Simulation summary

r2SCAN+rVV10 run on Hg4Te3Se (space group P-4m2) finished: luminous transmittance in daylight (10 nm film) = 39 %, quasi-static Q_LSPR (−ε_1/ε_2) at 633 nm = 0.00, R at 633 nm = 39 %, difference in reflectivity between polarization directions at a wavelength of 633 nm = 2 points, red-green coordinate a* minus yellow-blue coordinate b* = -3.5
Boltzmann equation in r2SCAN+rVV10 run on AsSe2 (space group C2) finished: proportion of κ_L due to wave-like phonon tunnelling at 300 K (Boltzmann equation, r2SCAN) = 10.93 %, lattice thermal conductivity anisotropy ratio κ_max/κ_min at 300 K (BTE, r2SCAN) = 5.16, vdW-corrected r2SCAN phonon thermal conductivity κ_ph in the direction of poorest heat conduction at 300 K = 0.281 W/mK, mean fractional phonon linewidth ⟨Γ/ω⟩ at T = 300 K from vdW-corrected r²SCAN = 2.3 %, BTE-calculated mean phonon thermal conductivity κ_ph at 300 K using the r²SCAN functional = 1.00 W/mK
DFT (r2SCAN) run on Ca5Rh2 (space group C2/c), (111) surface finished: surface energy = 0.7 J/m2
the Bethe-Salpeter equation for an X-ray absorption spectrum (on r2SCAN's bands) run on Aurivillius-phase SrBi2Ta2O9 (space group Cmc21) (remark: at one of O's 5 sites) finished: σ_abs at the first O K-edge XAS peak (BSE) = 1.76 Mb
PBEsol, with HSE06's band energies run on stannite CuZn2GaSe4 (space group I-42m) finished: hole transport lifetime τ_tr = 41 fs, c-axis hole mobility (tetragonal, trigonal or hexagonal crystal) = 120 cm²/Vs, mobility of holes along the most favourable axis, computed using full matrix elements = 120 cm²/Vs, magnitude of the thermoelectric power α for hole doping of 10¹⁸ cm⁻³ within that model = 450 uV/K, m*_DOS,h (HSE06 bands) = 0.76 m₀, μ_n in the basal plane of a hexagonal, trigonal or tetragonal structure = 1300 cm²/Vs
DFT (r2SCAN) run on Zn2PN3 (space group Cmc21) finished: maximum directional lattice thermal conductivity at 300 K from the Boltzmann transport equation with r2SCAN = 33.69 W/mK
hybrid DFT (HSE06) run on orthorhombic AlGeO5Y (space group #55) finished: calculated min. direct gap = 5.95 eV
Boltzmann equation in PET-MAD, on a structure that the potential relaxed and DFT didn't run on tetragonal CaGeN (space group #129), temperature: 300 finished: MLIP-BTE average phonon linewidth normalized by frequency at 300 K = 1.63 %, relative weight of the Wigner coherence term in κ_lat at 300 K (BTE with an ML interatomic potential) = 2.70 %, 4ph share of the total scattering rate of heat-carrying phonons at 300 K (phonon BTE with an ML potential) = 13.6 %, mean free path above which phonons carry half of the heat at 300 K (Boltzmann transport, machine-learned potential) = 11.5 nm
DFT (r2SCAN) run on orthorhombic Ga2GeN4Zn (space group #31) finished: E_form = -0.5 eV atom⁻¹
r2SCAN's bands fitted to HSE06's (with spin-orbit coupling) run on orthorhombic Al2GeN4Zn (space group #31), temperature: 900, bands: hse06, carriers: electrons, doping: 19 finished: E_CBM − E_VBM of the bands used (HSE06+SOC) = 4.42 eV
harmonic phonons in HSE06 (as a correction to r2SCAN's, with PBEsol+U's Born charges) run on monoclinic GdO8RbW2 (space group #15) finished: HSE06 mean phonon frequency ⟨ω⟩ = 363 1/cm, vibrational zero-point energy (ZPE) with the HSE06 hybrid functional = 67.6 meV/atom, HSE06-calculated lowest vibrational frequency among modes that double the unit cell (negative for an unstable mode) = 26 1/cm, phonon ω_max (HSE06) = 971 1/cm, 1D u_rms (O, 0 K, HSE06) = 0.0569 Å, ⟨F⟩_O (HSE06) = 262 N/m
r2SCANh run on tetragonal Cu2O2Sr (space group #141) finished: calculated energy gap = 2.9 eV [lab value: optical gap = 3.34 eV (at an unstated temperature, by spectroscopic ellipsometry, on a polycrystal)]
r2SCAN+U run on Tl2Mn2(SO4)3 (space group P213), (110) surface (remark: perhaps lowered by a distortion) finished: surface energy = 0.5 J/m2
a photodiode's simulation (drift-diffusion, with HSE06's gap and AMSET on r2SCAN's bands) run on Zn3TeSe2 (space group Cc) finished: photodiode cut-off frequency = 23.97 GHz, η × f_3dB = 15.54 GHz, saturation photocurrent density = 6709.5 A/cm², quantum efficiency under 580 nm illumination = 65 %
Boltzmann equation in r2SCAN run on K2ZnSnTe4 (space group I-42m) finished: proportion of κ_L due to wave-like phonon tunnelling at 300 K (Boltzmann equation, r2SCAN) = 5.84 %, lattice thermal conductivity anisotropy ratio κ_max/κ_min at 300 K (BTE, r2SCAN) = 3.03, lattice thermal conductivity along the least conductive direction at 300 K (BTE, r2SCAN) = 0.72 W/mK, mean relative phonon linewidth at 300 K (BTE, r2SCAN) = 2.82 %, avg. lattice thermal conductivity (LTC) at 300 K with the r2SCAN meta-GGA = 1.21 W/mK
DFT (r2SCAN) run on monoclinic RbS5Ta (space group #14), (101) surface finished: surface energy = 0.2 J/m2
r2SCAN+rVV10 run on InSn3Te4 (space group P4/mmm) finished: B_0 = 47 GPa
r2SCAN+U+V (U and V by linear response) run on triclinic F7LiO5V4 (space group #1), element: V finished: largest magnetic moment on any atom calculated with r2SCAN+U+V = 0.81 Bohr magnetons
DFT (r2SCAN) run on NbCoGe (space group F-43m) finished: volumetric mass density = 8.18 g/cc, ΔE vs. competing phases = -185 meV/atom, cohesive energy = 5.52 eV atom⁻¹
r2SCAN with the gap of HSE06, with independent particles run on Ca2HfO4 (space group Pbam) finished: maximum principal long-wavelength index of refraction = 1.92, oscillator energy in the single-oscillator model of refractive index dispersion = 10.5 eV
DFT (r2SCAN) run on tetragonal Cr2GaMn3 (space group #123) finished: red-green coordinate a* minus yellow-blue coordinate b* = 4.3
r2SCAN, from the Fermi surface run on tetragonal Ba2InNa2 (space group #139) finished: average Drude plasma frequency = 3.38 eV
PBEsol+U, on the structure from r2SCAN+U, of the electrons alone, at long wavelengths run on rhombohedral BiFeMnO6Sr (space group #146) finished: birefringence magnitude = 0.015, refractive index = 3.085
r2SCAN+U run on monoclinic Cu3La4MoO12 (space group #11) (remark: without scattering by spins) finished: κ_ph,a (300 K, r2SCAN+U BTE) = 1.68 W/mK, r2SCAN+U phonon thermal conductivity in the b direction at 300 K from the Boltzmann transport equation = 2.19 W/mK, phonon thermal conductivity in the c direction at 300 K from the BTE with r2SCAN+U force constants = 1.70 W/mK, largest eigenvalue of κ_lat (r2SCAN+U, phonon BTE, T = 300 K) = 2.19 W/mK, κ_l,avg (300 K, isotopically pure, BTE, r²SCAN+U) = 1.86 W/mK